First-principles data

Task: estimate the PET-MAD-S 1.6 (machine-learned potential) result for rhombohedral ordered CsSn0.5Ge0.5I3 in R3m (uniaxial strain ∥ [11-20]: +1%) (remark: doubtful: the cells may differ in a second way, such as a distortion that only some of them made, so their differences needn't come from the stated change).
Answer: cell volume per atom 46.6 Å^3/atom

Task: estimate the SevenNet-l3i5 (machine-learned potential) result for orthorhombic Sn2PbBaO6 in Pmm2 (-3% biaxial strain parallel to (010)).
Answer: cell volume per atom 13.9 Å^3/atom

Task: estimate the MACE-MPA-0 (machine-learned potential) result for rhombohedral In2ScKBr6 in R3 (ordered, space group R3, 80% unlike pairs).
Answer: cell volume per atom 38.8 Å^3/atom

Q: What does PBEsol give for tetragonal ZrNbGe2O8 in P-42m?
A: The cell volume per atom is 10.6 Å^3/atom.

Q: What does r²SCAN give for tetragonal NiFe2B in I-4 (uniaxial strain ∥ [100]: +1.5%)?
A: The cell volume per atom is 9.7 Å^3/atom.

Q: What does r²SCAN give for Ni2Ag2Cu3Al3 in Cm (at 12 GPa)?
A: The cell volume per atom is 12.8 Å^3/atom.

Task: estimate the vdW-DF3-opt1 result for trigonal SnGaO3 in P-31m.
Answer: cell volume per atom 14.7 Å^3/atom

Task: estimate the PET-OMat-S (machine-learned potential) result for CsCo2Se2 in I4/mmm.
Answer: cell volume per atom 22.5 Å^3/atom

Task: estimate the MACE-MPA-0 (machine-learned potential) result for rhombohedral ordered ScIn0.5Ga0.5O3 in R-3 (ordered, space group R-3, 67% unlike pairs).
Answer: cell volume per atom 12.5 Å^3/atom

Task: estimate the LDA result for rock-salt gallium(II) telluride.
Answer: cell volume per atom 24.4 Å^3/atom
Experiment gives GaTe (C2/m) a volume of 29.94 Å³/atom (diffraction).

Q: What does r²SCAN give for rhombohedral SrPb4Te5 in R-3m?
A: The cell volume per atom is 35.6 Å^3/atom.

Q: What does PBEsol give for orthorhombic Au2YMg in Amm2?
A: The cell volume per atom is 21.3 Å^3/atom.